Calculations on HfZrN₂ [P4/mmm] with HSE03 yield a computed band gap of 0.0 eV.
Calculations on a nanosheet of CuF₂ with MS2 yield a computed band gap of 2.0 eV.
With DFT (r2SCAN), we obtain for Ag₃BrI₂ [P3̄m1] a computed band gap of 1.4 eV.
With DFT (r2SCAN), we obtain for TiRuNi₂Si₈ [Cmmm] a computed band gap of 0.0 eV.
Calculations on CoAg₂Al₂ [R3̄m] (magnetic ordering: ferromagnetic) with DFT-PBE yield a computed band gap of 0.0 eV.
Calculations on FePtNi [Imm2] with DFT-PBEsol yield a computed band gap of 0.0 eV.
With HSE06@PBE, we obtain for CdZnSSe [P3m1] (biaxially strained by +2.4% in the (0001) plane) a computed band gap of 2.0 eV. As measured, Cd0.5Zn0.5S0.5Se0.5 (wurtzite, P63mc) has a band gap of 2.43 eV (film, 300 K, optical transmission).
Calculations on SrCaZr2O6 [P4/mmm] with DFT (r2SCAN) yield a computed band gap of 3.9 eV.
Calculations on Lu₄Ti₃O₁₂ [R3̄] with TASK yield a computed band gap of 3.5 eV.
With DFT-PBEsol, we obtain for bcc Na a computed band gap of 0.0 eV. In the lab, Na (Im-3m) shows a band gap of 0 eV (bcc, a metal, no gap).
Calculations on VCoSi [F4̄3m] (biaxially strained by -1% in the (001) plane) with DFT (r2SCAN) yield a computed band gap of 0.7 eV.
With DFT (LDA), we obtain for IrCuAl [P3m1] (cell parameters taken from CoCuAl) a computed band gap of 0.0 eV.